Simulation summary

| Crystal | Symmetry | System | experimental value | Functional | Atomic volume [Å3/atom] |
|---|---|---|---|---|---|
| Sb3Se2 | R-3m | -2.4% biaxial strain in the (0001) plane | - | SevenNet-l3i5 (machine-learned potential) | 28.2 |
| tetragonal IrPt4 | I4/m | - | - | HSE06 | 14.9 |
| rhombohedral InGaAl2N4 | R-3m | - | - | r2SCAN | 9.6 |
| rhombohedral SrMgS2O8 | R-3 | +3% (0001) biaxial strain | - | HISS | 12.2 |
| tetragonal Ba2SrCaTe4 | I4/mmm | - | - | PET-OMat-S+D3(BJ) (machine-learned potential) | 38.7 |
| orthorhombic SrPtO3 | Imma | +2% (100) biaxial strain | - | MACE-MPA-0 (machine-learned potential) | 13.4 |
| tetragonal Ta3W2 | I4/mmm | - | - | EAM (force field) | 17.0 |
| orthorhombic Ag2GeSTe2 | Cmc21 | - | - | r2SCAN | 28.0 |
| rhombohedral Ca2GaAl | R3m | - | - | r2SCAN+D3(BJ) | 29.9 |
| GeTl2Se2O8 | R-3m | - | - | SevenNet-l3i5 (machine-learned potential) | 17.3 |
| monoclinic Au2Ag8InSb | C2/m | - | - | PBEsol | 17.7 |
| MgCdZn2Se4 | P3m1 | - | - | r2SCAN+D3(BJ) | 24.7 |
| rhombohedral TiV2C2 | R-3m | - | - | SevenNet-l3i5 (machine-learned potential) | 10.9 |
| trigonal Ca2SF2 | P-3m1 | - | - | HSE06 | 17.4 |
| monoclinic In2GaAs2Bi | Cm | - | - | PET-OMAD-S (machine-learned potential) | 29.1 |
| CoAsO4 | C2/m | at 2 GPa | - | MACE-MPA-0+D3(BJ) (machine-learned potential) | 10.4 |
| monoclinic Ag2PbSnS2Se2 | C2 | - | - | LDA | 23.9 |
| rhombohedral Hg4ZnS2Te3 | R3m | - | - | HSE06 | 30.2 |
| rhombohedral In2Al3N4Sb | R3m | - | - | r2SCAN | 15.9 |
| rhombohedral Zr3S2Se4 | R3 | [0001] axis strained uniaxially by -2% | - | PET-OMat-S+D3(BJ) (machine-learned potential) | 23.2 |
| triclinic Au2InGaTe4 | P1 | - | - | r2SCAN+D3(BJ) | 30.6 |
| rhombohedral Ga2PSb | R3m | - | - | HSE06 | 24.5 |
| trigonal Y3PSe2 | P-3m1 | - | - | PBEsol | 22.7 |
| CdMg3O4 | P-4m2 | - | - | optB88-vdW | 13.4 |
| Na4Au2PAs | Amm2 | - | - | PBEsol+D3(BJ)-ATM+SOC | 20.3 |
| rhombohedral CdGa4Bi4Te | R3m | +1.5% (11-20) biaxial strain | - | PET-OMat-S+D3(BJ) (machine-learned potential) | 33.5 |
| niggliite (PtSn) | - | +1.6% (11-20) biaxial strain | unstrained PtSn (P63/mmc): volume = 19.78 Å³/atom (diffraction) | mBEEF | 20.0 |
| orthorhombic Ti2Rh4SiGe | Cmmm | - | - | r2SCAN | 13.8 |
| GaPV2O8 | C2/m | - | - | SevenNet-l3i5 (machine-learned potential) | 11.3 |
| matlockite-type PbFBr | - | - | volume = 22.10 Å³/atom (diffraction) | PBEsol | 21.7 |
| φ-AgIn2 | I4/mcm | -3% (110) biaxial strain | unstrained AgIn2 (I4/mcm): volume = 22.17 Å³/atom (diffraction) | HSE06 | 22.2 |
| AlB2-type zirconium boride | - | - | volume = 10.18 Å³/atom (diffraction) | PBEsol | 10.1 |